Calculated properties

Within AM05, As1 Au2 in Fm-3m, cubic is found to have a density of states within about 0.2 eV of the Fermi level of 0.289 states/eV per atom and a mean Fermi velocity of 8.304 10⁵ m/s.

As measured, unstrained Mg1 Se1 (zinc blende, F-43m) has a band gap of 4.05 eV (300 K). Mg1 Se1 in R3m, rhombohedral (-1.6% uniaxial strain along [1-100]) was studied in hybrid DFT (HSE06), where its calculated smallest direct gap equals 3.660 eV.

Within MACE-MPA-0 (machine-learned potential), Ag1 O4 Os1 in I-4, tetragonal (remark: doubtful: it relaxed to a cell whose proportions differ from the given one's by over 8%) is found to have a lowest optical phonon at the zone centre (negative if imaginary) of 26.86 cm⁻¹.

Within BEEF-vdW, Au1 Br3 Cs4 in Cmmm, orthorhombic is found to have a mean electron effective mass of 0.65 m_e.

Within DFT (r2SCAN), Cd3 Te5 Zn2 in I-4m2, tetragonal is found to have a formation energy of -0.55 eV/atom.

Experimentally, unstrained AgGaS2 (I-42d) has a static permittivity of 8.41 (average over crystal directions). Within DFT (r2SCAN), chalcopyrite AgGaS2 in I-42d, tetragonal (-4.5% biaxial strain in the (001) plane) is found to have a static dielectric constant of 9.0.

Ba2 Ca1 Te3 in P-3m1, trigonal was studied in DFT-PBEsol, where its lowest optical phonon at the zone centre (negative if imaginary) equals 56.89 cm⁻¹, its mean electronic relative permittivity equals 6.579, its mean linear thermal expansion coefficient at 300 K equals 14.58 10⁻⁶/K, its thermal expansion coefficient across the c axis at 300 K equals 14.93 10⁻⁶/K, its thermal expansion coefficient along the c axis at 300 K equals 13.88 10⁻⁶/K and its mean Grüneisen parameter at 300 K equals 1.409.

Within DFT (r2SCAN), CuPt-ordered Ga2AsSb in R3m is found to have a lattice constant a of 4.177 Å, a lattice constant c of 20.48 Å, a density of 5.410 g/cm³ and a mean distance to the nearest neighbour of 2.508 Å.

Within hybrid DFT (HSE06), Cu3Au-type HfPt3 is found to have a lowest optical phonon at the zone centre (negative if imaginary) of 114.4 cm⁻¹.

In experiments on In1 Ni2 Ti1 (Fm-3m), a = 6.098 Å (X-ray diffraction). In1 Ni2 Ti1 in Fm-3m, cubic was studied in DFT (r2SCAN), where its density equals 8.332 g/cm³, its mean distance to the nearest neighbour equals 2.627 Å, its lattice constant a equals 6.067 Å and its mean distance from the Ti site to its 8 nearest neighbours equals 2.627 Å.

Within MACE-MPA-0 (machine-learned potential), In1 La1 Pt4 in F-43m, cubic is found to have a formation energy of -0.84 eV/atom.

ZnGeO3 in R-3 (on the lattice of ZnSnO3) was studied in r²SCAN-L, where its calculated smallest direct gap equals 1.411 eV.

Sc2NbGaC in P4/mmm was studied in PBEsol+DMFT, where its largest lasting moment of a d shell in the paramagnet equals 0.282 μB, its largest instantaneous moment of a d shell equals 1.761 μB and its mass enhancement of the quasiparticles equals 1.160.

Cu1 La1 Ni1 Y1 in Amm2, orthorhombic was studied in PET-OMat-S (machine-learned potential), where its formation energy equals -0.30 eV/atom.

Cd3 Cl4 Hg1 Tl4 in I-42m, tetragonal (+2.4% biaxial strain in the (001) plane) was studied in r²SCAN+SOC, where its calculated band gap equals 0.00 eV.

Within PET-OMat-S (machine-learned potential), B2 Ga2 Nb1 Ta3 in Cm, monoclinic is found to have a formation energy of -0.43 eV/atom.

Within hybrid DFT (HSE06), Ca1 Li2 Se2 Sn1 Te2 in Fmm2, orthorhombic is found to have a calculated band gap of 1.61 eV.

Pd1 Pt1 Sr2 in R3m, rhombohedral (on the lattice of Sr2PdCu) was studied in PET-MAD-S 1.6 (machine-learned potential) (remark: without LO-TO splitting), where its highest zone-center phonon frequency equals 220 cm-1.

Within DFT (LDA), Al4AsSb3 in R3m (on the lattice of Ga4AsSb3) is found to have a calculated smallest direct gap of 0.386 eV.

Hf2 S1 Se5 Sn1 in Cm, monoclinic (+2% uniaxial strain along [010]) was studied in PET-OMat-S+D3(BJ) (machine-learned potential), where its energy relative to the unstrained cell equals 2.773 meV/atom and its uniaxial stress, positive in tension equals 1.796 GPa.

BeC2 in P42/mnm was studied in DFT (LDA), where its formation energy equals 0.92 eV/atom.

Within DFT (LDA), Pb3Sn2S4Se in R3m (+1.6% biaxial strain in the (0001) plane) is found to have a volume of 24.7 Å³/atom.

Within DFT-PBEsol, Cu3 Hg2 in C2/m, monoclinic is found to have a volume of 15.0 Å³/atom.

Ag1 La1 Y1 in Cmcm, orthorhombic was studied in r²SCAN-L, where its density of states within about 0.2 eV of the Fermi level equals 1.064 states/eV per atom.